DFT results

dimagnesium silicide (Mg2Si) in Fm-3m, cubic was studied in DFT (LDA), where its formation energy equals -0.17 eV/atom. In the lab, it shows a formation enthalpy of -67 kJ/mol.
iridium(IV) selenide (IrSe2) in Pnma, orthorhombic (at the r2SCAN geometry) was studied in CAM-B3LYP, where its calculated least direct gap equals 3.43 eV.
Within DFT (LDA), alpha-iron tetraphosphide in P2_1/c, monoclinic is found to have a calculated band gap of 0.90 eV. In the lab, FeP4 (P21/c) shows a band gap of 0.32 eV (monoclinic, 300 K, thermal gap, twice the resistivity activation energy, resistivity vs temperature).
orthorhombic lanthanum scandium oxide in Pnma, orthorhombic was studied in HSE06+D3, where its lattice constant a equals 5.732 Å, its lattice constant b equals 8.006 Å and its lattice constant c equals 5.618 Å. When it is measured, a = 5.794, b = 8.095, c = 5.678 Å (295 K, on the paper's own axes).
Within B3LYP, cerium tetraboride (CeB4) in P4/mbm, tetragonal is found to have a net magnetic moment of 0.19 μB/atom.
2-manganese tetraphosphide in P-1, triclinic (at the r2SCAN geometry) was studied in r²SCAN0, where its calculated least direct gap equals 2.59 eV. When MnP4 (monoclinic 8-layer (8L), C2/c) is measured, the band gap is 0.28 eV (single crystal, thermal gap, twice the resistivity activation energy, resistivity vs temperature).
ErCl3 in C2/m was studied in DFT-PBEsol, where its formation energy equals -2.34 eV/atom. Measurements on it find a formation enthalpy of -229.1 kcal/mol (298 K).
Within optB88-vdW, NaCl-type thulium monoarsenide is found to have a formation energy of -1.59 eV/atom. When it is measured, the formation enthalpy is -72.8 kcal/mol, or -1.58 eV/atom (NaCl structure).
Within PET-OMat, harmonic, on a structure that the potential relaxed and DFT didn't, rock-salt barium monoselenide in Fm-3m, cubic is found to have a TO phonon at Γ of 99.0 cm⁻¹. When it is measured, the zone-centre TO phonon is 100 cm⁻¹.
Within DFT-r2SCAN, CdI2-type germanium(II) iodide is found to have a lattice constant a of 4.269 Å and a lattice constant c of 7.183 Å. Experimentally, GeI2 (P-3m1) has a = 4.249 Å (CdI2 type).
rhombohedral diantimony tritelluride in R-3m, rhombohedral was studied in BEEF-vdW, with its ensemble's spread, where its formation energy equals -0.11 eV/atom. Experimentally, it has a formation enthalpy of -0.1171 eV/atom (273 K, metal solution calorimetry).
Within r²SCANh, CaTe2O5 in P2_1/c, monoclinic is found to have an electronic permittivity of 3.40.
Within HISS, Ce3Ga3Ge2O10S3 in P-62c, hexagonal (at the r2SCAN geometry) is found to have a calculated band gap of 4.52 eV.
Rb2ZrF6 in P-3m1 was studied in RPBE (remark: without LO-TO splitting), where its highest zone-center phonon frequency equals 536 cm-1.
Cs2W3O9(TeO3) in P6_3, hexagonal was studied in PBE, Reuss's bound, as under hydrostatic pressure, where its bulk modulus equals 34 GPa.
Within vdW-DF2, rock-salt titanium(IV) carbide is found to have a lattice constant a of 4.406 Å. Experiment gives it a = 4.322 Å (298 K, powder XRD).
Heusler Co2MnSi was studied in LAK, where its net magnetic moment equals 1.25 μB/atom. In experiments on it, the saturation moment per atom is 1.25 μB (Heusler L2_1, low temperature magnetometry).
Within DFT-PBEsol, Sr2YTaO6 in P21/c is found to have a lattice constant a of 5.771 Å, a lattice constant b of 5.862 Å, a lattice constant c of 10.011 Å and a cell angle β of 124.99 degrees.
cubic aluminium arsenide was studied in BLYP, where its volume equals 24.3 Å³/atom. Experiment gives it a volume of 22.67 Å³/atom (diffraction).
chalcopyrite lithium gallium ditelluride was studied in HSE06, corrected for spin-orbit coupling, where its calculated band gap equals 2.22 eV. When LiGaTe2 (I-42d) is measured, the band gap is 2.41 eV (chalcopyrite, single crystal, 298 K).
double perovskite barium magnesium tungstate was studied in HSE06+D3, where its calculated band gap equals 4.46 eV.
beta-silver orthomolybdate (at the r2SCAN geometry) was studied in HISS, where its calculated band gap equals 4.41 eV. As measured, it has an optical gap of 3.38 eV (the highest of five samples, the lowest being 3.30 eV, at an unstated temperature, by diffuse reflectance, on a powder).
cubic uranium(III) nitride was studied in optB86b-vdW, where its volume equals 14.2 Å³/atom. When it is measured, the volume is 14.62 Å³/atom (diffraction).
Within PBE0, β-K2SO4-type dibarium silicate is found to have a calculated band gap of 7.17 eV.
α-BiB3O6 in C2 was studied in r²SCAN, corrected for spin-orbit coupling, where its calculated least direct gap equals 4.26 eV.
EuBiW2O9 in Pnma, orthorhombic was studied in DFT-HSE06, where its spin moment of Eu equals 5.89 μB.
B1 columbium carbide was studied in revPBE, where its bulk modulus equals 294 GPa. In the lab, NbC (Fm-3m) shows a bulk modulus of 296 GPa.
Within rev-vdW-DF2, rock-salt muriate of potash in Fm-3m, cubic is found to have a longitudinal speed of sound of 4.06 km/s, a transverse speed of sound of 2.29 km/s and a Debye temperature of 232 K. In the lab, it shows a longitudinal speed of sound of 3.915 km/s (NaCl structure, polycrystal, derived from elastic constants and density, VRH average), a transverse speed of sound of 2.175 km/s (295 K, Voigt-Reuss-Hill average of measured elastic constants) and a Debye temperature of 227 K (from elastic constants at ordinary temperatures).
Within BLYP, lanthanum tetraboride (LaB4) in P4/mbm, tetragonal is found to have a formation energy of -0.53 eV/atom.
PbVO3Cl in Pnma, orthorhombic was studied in HSEsol, where its volume equals 15.7 Å³/atom.
Within B3LYP, eitelite Na2Mg(CO3)2 is found to have an elastic constant C33 of 97.3 GPa, an elastic constant C44 of 20.1 GPa and an elastic constant C66 of 64.0 GPa.
Within MS2, dimercury sulfate (Hg2SO4) in P2/c, monoclinic is found to have a lattice constant a of 6.280 Å, a lattice constant b of 4.505 Å, a lattice constant c of 8.426 Å and a cell angle β of 92.19 degrees. When Hg2SO4 (P2/c) is measured, a = 6.28, b = 4.427, c = 8.367 Å (X-ray diffraction, on the paper's own axes).